Q: What does DFT (r2SCAN) give for Be2PtS3 (P42/mmc)?
A: The crystal density is 5.40 g/cm³, the signed distance to the hull of all other phases (positive above) is 34 meV per atom and the E_coh per atom is 4.65 eV atom⁻¹.

Q: What does HSEsol give for CdBa3S4 (I-43m, #217)?
A: The theoretical minimum direct band gap is 3.10 eV, the crystal density is 5.18 g/cm³ and the signed distance to the hull of all other phases (positive above) is 129 meV per atom.

Q: What does r2SCAN+rVV10 give for Nb2SeI5 (Cc, #9)?
A: The mean atomic volume is 33 Å^3/atom.

Q: What does DFT-PBE give for hexagonal La2O2S?
A: The mean atomic volume is 20 Å^3/atom.
As measured, it has a volume of 19.70 Å³/atom (diffraction).

Q: What does DFT-PBE give for GdEuRbF6 (P-6, #174)?
A: The mean atomic volume is 15 Å^3/atom.

Q: What does DFT (r2SCAN) give for Ni2Na3O5 (C2/m, #12)?
A: The ΔHf is -1.3 eV atom⁻¹.

Task: estimate the PBE0 result for Pb2BaF6 (P321, #150).
Answer: mean atomic volume 17 Å^3/atom

Q: What does DFT (r2SCAN) give for V5Se4 (I4/m, #87)?
A: The maximum local moment m_max is 2.11 μB, the μ_0M_s is 0.00 T and the magnitude of the spin polarization at the Fermi level is 0.0 %.